Task: estimate the DFT (PBEsol) result for rhombohedral MnSe (R-3m) ((11-20)-plane biaxial strain: -2%).
Answer: c lattice constant 8.958 Å, theoretical density 6.138 g/cc, mean nearest-neighbour (NN) spacing 2.595 Å, shortest Mn–X distance (X in the first shell) 2.595 Å, distance from Mn to its farthest first-shell neighbor 2.643 Å and lattice strain perpendicular to the (11-20) planes 1.639 %
Experimentally, unstrained MnSe (Fm-3m) has a density of 5.45 g/cm³.

Q: What does MACE-MPA-0 (machine-learned potential) give for orthorhombic SiGe (Ama2) (ε = +2% along [010], all other strain components zero) (remark: without LO-TO splitting)?
A: The maximum zone-center phonon frequency (no LO-TO splitting) is 384 1/cm.
Experimentally, Si0.5Ge0.5 (diamond-type random alloy, Fd-3m) has a highest zone-centre phonon of 490 cm⁻¹ (film, 300 K, Raman scattering).

Task: estimate the WC result for Sr2ZrRuO6 (C2/m).
Answer: near-Fermi-level density of states (DOS, window half-width ≈ 0.2 eV) 0.273 states/eV per atom, DOS spin polarization near E$_{F}$ -96.99 % and maximum local spin moment 1.345 μ_B

Q: What does DFT (PBE) give for cubic Ni$_{2}$MnSn (Fm-3m) (same cell size and shape as Ni$_{2}$MnGa)?
A: The mean nearest-neighbour (NN) spacing is 2.514 Å and the mean distance between the tin site and the 8 closest atoms is 2.514 Å.